Computed values

[rev-vdW-DF2] HfO2 (P4_2/nmc, No. 137) (remark: doubtful): directionally averaged hole effective mass (harmonic mean) = 1.190 mₑ
[optB88-vdW] L11 PtCo (R-3m): electronic DOS in a window of about ±0.2 eV centered on the Fermi energy = 1.122 states/eV per atom, Fermi-surface average of vF = 3.726 10⁵ m/s, spin polarization near the Fermi level = -67.01 %, highest spin magnetic moment among all atomic sites = 1.852 Bohr magnetons [expt.: PtCo (P4/mmm): ordered moment 1.7 μB (for Co, on a powder)]
[DFT (PBEsol)] CsSnBrI2 perovskite (P4/mmm) (remark: without LO-TO splitting): top zone-centre optical mode = 74 cm-1
[DFT (PBE)] MgSnN2 (P3m1, No. 156): volume = 14.5 Å³ per atom